First-principles data

Sb2Te2Se (P2_1/m, No. 11)
functional: r2SCAN+rVV10
volume: 32.1 Å³ per atom
observed: Sb2Te2Se (R-3m): volume = 30.32 Å³/atom (302 K, diffraction)

Ba4Bi4Te4S7 (C2/m, No. 12)
functional: r2SCAN+rVV10
volume: 31.6 Å³ per atom

Cu3PaTe4 (P-43m, No. 215)
functional: DFT (r2SCAN)
volume: 29.1 Å³ per atom

Sr2EuGa6 (P6/mmm, No. 191)
functional: DFT (r2SCAN)
volume: 25.1 Å³ per atom

SrRh3Ge2 (Imma, No. 74)
functional: DFT (r2SCAN)
volume: 17.5 Å³ per atom

GdY2H4 (P3m1, No. 156)
functional: DFT (r2SCAN)
volume: 15.4 Å³ per atom

Cu2O3 (P2_1/m, No. 11)
functional: r2SCAN+rVV10
volume: 10.0 Å³ per atom

LuInO3 (R3c, No. 161)
functional: hybrid DFT (HSE06)
volume: 13.2 Å³ per atom

TaCoIr (P6_3/mmc, No. 194)
functional: DFT (r2SCAN)
volume: 13.9 Å³ per atom

NaUO2Cl2 (Amm2, No. 38)
functional: DFT (r2SCAN)
volume: 23.7 Å³ per atom

CsTl4FeO4 (I-4, No. 82)
functional: DFT (PBE)
volume: 29.6 Å³ per atom

SrBe2P2 (I4/mmm, No. 139)
functional: LAK
volume: 17.1 Å³ per atom

Zr2TaTe2 (I4/mmm, No. 139)
functional: r2SCAN+rVV10
volume: 24.3 Å³ per atom

CoZn (Fd-3m)
functional: DFT (r2SCAN)
volume: 12.2 Å³ per atom

MnCo2H3 (I4_1/amd, No. 141)
functional: DFT (r2SCAN)
volume: 6.7 Å³ per atom

FeBrCl (Pmn2_1, No. 31)
functional: r2SCAN+U+rVV10
volume: 22.7 Å³ per atom